DFT results

We ran HISS on Ti4CuNi (space group P4/mmm, No. 123) and found that its density of states within about 0.2 eV of the Fermi level is 0.476 states/eV per atom. When Ca4Ag3Ge (space group R-3m, No. 166) (at a pressure of 1.5 GPa) is calculated with PBEsol, the density of states within about 0.2 eV of the Fermi level is 0.418 states/eV per atom. When NbVSe4 (space group Pm, No. 6) (fixed NbMoSe4 cell) is calculated with LDA, the density of states within about 0.2 eV of the Fermi level is 0.970 states/eV per atom, the spin polarisation near the Fermi level is -7.31 % and the largest spin moment on one atom is 0.367 μB. When sudovikovite (platinum diselenide) is calculated with rev-vdW-DF2, the density of states within about 0.2 eV of the Fermi level is 0.278 states/eV per atom and the mean Fermi velocity is 4.367 10⁵ m/s. We ran PBEsol on TiAgB (space group P-3m1, No. 164) and found that its density of states within about 0.2 eV of the Fermi level is 0.529 states/eV per atom. When L12 Pt3Sn (shear strain of +5.4% between the [110] and [001] directions) is calculated with LDA, the density of states within about 0.2 eV of the Fermi level is 0.308 states/eV per atom, the mean Fermi velocity is 3.081 10⁵ m/s, the energy relative to the unstrained cell is 11.59 meV/atom and the shear stress is 4.467 GPa. We ran r2SCAN-L on Mn2CoAl3 (space group P4/mmm, No. 123) (+1.5% biaxial strain parallel to (001)) and found that its density of states within about 0.2 eV of the Fermi level is 0.436 states/eV per atom, its spin polarisation near the Fermi level is -27.45 % and its largest spin moment on one atom is 2.412 μB. When Hf5Pb (space group Cmmm, No. 65) is calculated with TM, the density of states within about 0.2 eV of the Fermi level is 0.853 states/eV per atom. When TaMo8 (space group I4/mmm, No. 139) (at a pressure of 4.5 GPa) is calculated with r2SCAN (remark: doubtful: the k-mesh, or the interpolation on it, may be too coarse), the density of states within about 0.2 eV of the Fermi level is 0.514 states/eV per atom. When Co3CuO (space group Pm-3m, No. 221) is calculated with r2SCAN, the density of states within about 0.2 eV of the Fermi level is 0.959 states/eV per atom, the spin polarisation near the Fermi level is -81.13 %, the shear modulus (Hill average) is 80.68 GPa, the Young's modulus (Hill average) is 210.6 GPa, the elastic constant C11 is 335.6 GPa and the elastic constant C12 is 102.4 GPa. We ran rSCAN on ScP (space group P-6m2) (+3% uniaxial strain along [11-20], other dimensions held) and found that its density of states within about 0.2 eV of the Fermi level is 0.124 states/eV per atom. When Zr6RuCd2 (space group P-62m, No. 189) is calculated with SCAN, the density of states within about 0.2 eV of the Fermi level is 1.113 states/eV per atom. We ran PBEsol on scandium digermanide (ScGe2) (space group Cmcm, No. 63) (shear strain of +3.38% between the [100] and [001] directions) and found that its density of states within about 0.2 eV of the Fermi level is 0.383 states/eV per atom, its energy relative to the unstrained cell is 6.138 meV/atom and its shear stress is 3.235 GPa. When TiNiCu4Al2 (space group Pmmm, No. 47) (+1% biaxial strain parallel to (010)) is calculated with r2SCAN, the density of states within about 0.2 eV of the Fermi level is 0.551 states/eV per atom. We ran GFN1-xTB (tight binding) on B3AlN3As (space group Pmm2) and found that its density of states within about 0.2 eV of the Fermi level is 0.183 states/eV per atom. When InBi (space group Fm-3m) is calculated with r2SCAN, the density of states within about 0.2 eV of the Fermi level is 0.627 states/eV per atom and the mean Fermi velocity is 10.72 10⁵ m/s. When La4Ag3Li (space group Pmm2, No. 25) is calculated with PBEsol (remark: doubtful: it relaxed to a cell whose proportions differ from the given one's by over 8%), the density of states within about 0.2 eV of the Fermi level is 1.085 states/eV per atom. We ran rVV10 on Hf2VW3 (space group P4/mmm, No. 123) and found that its density of states within about 0.2 eV of the Fermi level is 1.305 states/eV per atom. We ran r2SCAN on ferrous oxide (FeO) (space group P63/mmc, No. 194) and found that its density of states within about 0.2 eV of the Fermi level is 0.439 states/eV per atom, its mean Fermi velocity is 2.787 10⁵ m/s, its spin polarisation near the Fermi level is -94.47 % and its largest spin moment on one atom is 3.468 μB. In experiments on FeO (Fm-3m), the ordered moment is 4.03 μB (for Fe, for the composition Fe₀.₉₉O, at 8 K, by neutron diffraction, on a powder). When Ta3Ir3Cu4 (space group P3m1, No. 156) is calculated with r2SCAN, the density of states within about 0.2 eV of the Fermi level is 0.881 states/eV per atom. When TbRu2CP (space group Cmcm, No. 63) is calculated with r2SCAN, the density of states within about 0.2 eV of the Fermi level is 0.417 states/eV per atom, the spin polarisation near the Fermi level is -29.41 % and the largest spin moment on one atom is 5.859 μB. We ran PBEsol on CaO4 (space group C2/c, No. 15) and found that its density of states within about 0.2 eV of the Fermi level is 0.845 states/eV per atom. We ran HSE06 on TaWCr2C4 (space group C2/m) and found that its density of states within about 0.2 eV of the Fermi level is 0.186 states/eV per atom, its spin polarisation near the Fermi level is -40.80 % and its largest spin moment on one atom is 2.510 μB. We ran PBEsol+SOC on ScPt2Zn2 (space group P4/mmm) and found that its density of states within about 0.2 eV of the Fermi level is 0.548 states/eV per atom. When AgTeS2 (space group Pmn21, No. 31) (at a pressure of 2 GPa) is calculated with vdW-DF-C09, the density of states within about 0.2 eV of the Fermi level is 0.232 states/eV per atom. We ran r2SCAN on IrNiFe2Ag3 (space group Cm) and found that its density of states within about 0.2 eV of the Fermi level is 0.594 states/eV per atom, its spin polarisation near the Fermi level is -42.98 % and its largest spin moment on one atom is 3.207 μB. We ran GAM on AgAl6Sn (space group P4/mmm, No. 123) (remark: doubtful) and found that its density of states within about 0.2 eV of the Fermi level is 0.411 states/eV per atom. We ran optB88-vdW on CuInSn (space group P4mm, No. 99) and found that its density of states within about 0.2 eV of the Fermi level is 0.445 states/eV per atom. We ran WC on Rh3Au (space group Cmmm, No. 65) and found that its density of states within about 0.2 eV of the Fermi level is 1.716 states/eV per atom and its mean Fermi velocity is 3.058 10⁵ m/s. We ran r2SCAN on Ca2Ir2Al (space group Immm) (-0.75% uniaxial strain along [001]) and found that its density of states within about 0.2 eV of the Fermi level is 0.378 states/eV per atom, its energy relative to the unstrained cell is 0.451 meV/atom and its uniaxial stress, positive in tension is -0.867 GPa. When NiPd2Fe (space group P4/mmm, No. 123) (-1% biaxial strain parallel to (001)) is calculated with MVS, the density of states within about 0.2 eV of the Fermi level is 0.590 states/eV per atom, the spin polarisation near the Fermi level is -58.44 % and the largest spin moment on one atom is 3.394 μB. We ran PBEsol on FeCo2Ge4 (space group C2/m, No. 12) (+2.4% biaxial strain parallel to (001)) and found that its density of states within about 0.2 eV of the Fermi level is 0.567 states/eV per atom, its spin polarisation near the Fermi level is -14.97 %, its largest spin moment on one atom is 0.392 μB, its energy relative to the unstrained cell is 10.98 meV/atom and its mean in-plane stress, positive in tension is 4.806 GPa.